Calculated properties

Compound, Space group, measured, Functional, Volume [Å^3/atom]
W4Re3Ir, Im-3m, -, r2SCANh, 15
InPSe₂S₂, P1, -, r2SCAN+rVV10, 26
KLi2Al3AsP3, Imm2, -, r2SCAN+rVV10, 20
NaGaSb4, Pc, -, r2SCAN+rVV10, 30
BaSnP2S6, P21, -, r²SCAN, 25
MoRe₃Os₄, P6̄m2, -, r²SCAN, 14
FeW₆O₁₂, R3, -, r²SCAN, 13
InAl₂Sb₃, P3m1, -, r2SCAN+rVV10, 31
KCu₄S₃, P4/mmm, -, r²SCAN, 17
Te₂SO₇, Pmn2₁, volume 14.33 Å³/atom (diffraction), r²SCAN, 15
BaLa₄Ti₄O₁₅, P3̄, -, r²SCAN, 13
orthorhombic MoO₃, -, "volume 12.68 Å³/atom (293 K, diffraction)", r2SCAN+U, 13
YbMgB24C4, Imm2, -, r2SCANh, 7
Zn₃BeS₄, P4̄3m, -, r²SCAN, 18
PdGa₂, Fm3̄m, -, LDA, 17
IrZn2, I4/mmm, -, r2SCAN+rVV10, 13